formula & space group & case & experiment & theory & remark & result \\
\hline
Co2Pd & - & (001) film, about 12 Å thick ({110} on the underlying cubic axes) & - & PBEsol & - & average DOS within approximately ±0.2 eV of the Fermi level 1.147 states/eV per atom; degree of spin polarisation around EF -74.46 %; maximum local spin moment 1.968 μ_B \\
MoSi & P2₁3 & (001)-oriented surface, thickness t = 7.3 Å & - & r²SCAN & - & calculated energy band gap 0.0 eV \\
vacancy-ordered double perovskite rubidium hexachlorotellurate & - & (111)-oriented surface, thickness t = 12.2 Å & bulk Rb2TeCl6 (Fm-3m): optical gap 2.38 eV (300 K, diffuse reflectance) & LDA & - & calculated energy band gap 2.6 eV \\
InGaAlN₃ & P2₁ & - & - & rev-vdW-DF2 & - & E_f -0.7 eV/atom \\
ScZnInO₄ & R3m & - & - & PBE & - & bulk modulus 142 GPa \\
ordered Sn₁.₅GeSi₀.₅N₄ & Pm & Snᵢ[0] defect, 28 atoms per supercell, pure elements as reference & - & LDA & doubtful: it includes the strain energy of another functional's geometry & defect formation enthalpy ΔHf 2.0 eV \\
ordered InTe₀.₅Se₀.₅ & R3m & Se_Te[0] defect, 28 atoms per supercell & - & r2SCAN+D3(BJ) & - & mean outward NN displacement Δr around the defect -0.062 Å; greatest distance moved by any host atom 0.078 Å \\
Cs₂CdCl₂F₂ & I4/mmm & - & - & LDA & - & hole effective mass (harmonic mean over directions) 0.803 m_e \\
alpha-Bi2Pd & C2/m & (001) surface, 16.8 Å film & - & r²SCAN & doubtful: it includes the strain energy of another functional's geometry & specific surface energy 0.4 J/m2 \\
SnPt₃S₃Se₃Te₂ & Pm & - & - & PBE & - & average DOS within approximately ±0.4 eV of the Fermi level 0.169 states/eV per atom \\
PdAuPb₄ & I422 & - & - & LDA & - & average DOS within approximately ±0.4 eV of the Fermi level 0.457 states/eV per atom \\
antifluorite magnesium stannide & Fm-3m & (111)-oriented surface, thickness t = 15.6 Å & - & optB88-vdW & - & E_vac − E_CBM 2.9 eV \\